Simulation summary

1. SrPd5Ga2 in Immm, +2.4% biaxial strain in the (100) plane, other dimensions held: r2SCAN+D3(BJ) computed energy band gap 0.00 eV
2. FePd5Sb in P4/mmm, -2.25% uniaxial strain along [110]: HSEsol computed energy band gap 0.00 eV
3. MgSc2GeN4 in I-42m, -1.5% uniaxial strain along [100]: DD-PBE0 computed energy band gap 4.01 eV
4. C<sub>4</sub>H<sub>12</sub>I<sub>4</sub>N<sub>2</sub> in P-1, no. 2, under an applied pressure of 3 GPa: rVV10 computed energy band gap 1.42 eV
5. In2Ga5PSb6 in R3m, +3.6% uniaxial strain along [0001], other dimensions held: DFT (PBEsol) computed energy band gap 0.00 eV
6. Cs<sub>4</sub>ZnCdSb<sub>2</sub>H<sub>2</sub> in Pm, no. 6: hybrid DFT (HSE06) computed energy band gap 1.90 eV
7. Fe<sub>11</sub>Si<sub>5</sub> in Pm-3m, no. 221: PBEsol+SOC computed energy band gap 0.00 eV
8. alpha-CF4 in C2/c, +1.5% biaxial strain in the (001) plane: evGW0@r2SCAN computed energy band gap 15.16 eV
9. L12 Pt<sub>3</sub>Al, biaxial ε<sub>∥</sub> = -1%, (111) plane: DFT (LDA) computed energy band gap 0.00 eV
10. SnI<sub>4</sub> (stannic iodide) in I-42m, no. 121: MS1 computed energy band gap 1.98 eV [experiment: SnI4 (Pa-3): optical gap 2.6 eV (film, UV-vis absorption)]
11. UCoSb<sub>2</sub> in P4/nmm, no. 129: hybrid DFT (HSE06) (remark: not the ground state) computed energy band gap 0.00 eV
12. Co<sub>2</sub>NiIn<sub>3</sub> in P4/mmm, no. 123: DFT (LDA) computed energy band gap 0.00 eV
13. RbCrSe<sub>2</sub> in R-3m, no. 166: DFT (PBEsol) computed energy band gap 0.85 eV
14. W<sub>2</sub>Pb<sub>2</sub>S<sub>5</sub>Se<sub>3</sub> in P3m1, no. 156, in the unit cell of W<sub>2</sub>Sn<sub>2</sub>S<sub>5</sub>Se<sub>3</sub>: hybrid DFT (HSE06) computed energy band gap 0.00 eV
15. K<sub>2</sub>SnI<sub>6</sub> in P2<sub>1</sub>/c, no. 14: DFT (PBEsol) computed energy band gap 0.86 eV
16. WTiO<sub>4</sub> in I4<sub>1</sub>md, no. 109: WC computed energy band gap 0.00 eV
17. Sc<sub>2</sub>OS<sub>2</sub> in P4/nmm, no. 129: HISS (remark: doubtful) computed energy band gap 0.71 eV
18. IrGe in Pnma, no. 62, under an applied pressure of 9 GPa: rSCAN computed energy band gap 0.00 eV [experiment: IrGe (B13, MnP type, Pnma) at ambient pressure: band gap 0 eV (a metal, no gap)]
19. SrFeSn<sub>2</sub>Ge in I4mm, no. 107: PBEsol+SOC computed energy band gap 0.00 eV
20. PdPt<sub>3</sub>Se<sub>8</sub> in R-3, no. 148, biaxial ε<sub>∥</sub> = +0.8%, (0001) plane: hybrid DFT (HSE06) computed energy band gap 0.00 eV
21. Sn2Ge5S7 in R-3m: DFT (PBEsol) computed energy band gap 0.00 eV
22. KIn<sub>2</sub>TiCl<sub>6</sub> in R3, no. 146: PBEsol+SOC computed energy band gap 0.00 eV
23. Y<sub>2</sub>Cu<sub>2</sub>In in P4/mbm, no. 127, +1.6% uniaxial deformation along [110]: optB88-vdW computed energy band gap 0.00 eV
24. CoAgCuAl in Pmmm, no. 47: OFR2 computed energy band gap 0.00 eV
25. Rh<sub>4</sub>Ni<sub>3</sub> in Cm, no. 8, under an applied pressure of 7.5 GPa: PBEsol+DMFT computed energy band gap 0.00 eV
26. ZnCuAg<sub>3</sub> in Cm, no. 8: HSEsol computed energy band gap 0.00 eV
27. BaTl<sub>2</sub>MoWO<sub>8</sub> in R3m, no. 160: r2SCAN50 computed energy band gap 7.67 eV
28. GeH<sub>3</sub>Cl (monochlorogermane) in Cmc2<sub>1</sub>, no. 36, under an applied pressure of 1 GPa: HSE06+D3 computed energy band gap 6.04 eV
29. CSe<sub>2</sub> (carbon diselenide) in R-3c, no. 167, under an applied pressure of 1 GPa: HSE06+D3 computed energy band gap 2.84 eV
30. C<sub>5</sub>H<sub>12</sub>Cl<sub>2</sub>N<sub>2</sub>Pd in P2<sub>1</sub>2<sub>1</sub>2<sub>1</sub>, no. 19, under an applied pressure of 1.5 GPa: hybrid DFT (HSE06) computed energy band gap 3.77 eV
31. ZnGa<sub>2</sub>SiO<sub>6</sub> in P-6m2, no. 187, under an applied pressure of 4 GPa: hybrid DFT (HSE06) computed energy band gap 0.34 eV
32. AgPd<sub>2</sub>Zn in Fm-3m, no. 225, initial symmetry I4/mmm: hybrid DFT (HSE06) computed energy band gap 0.00 eV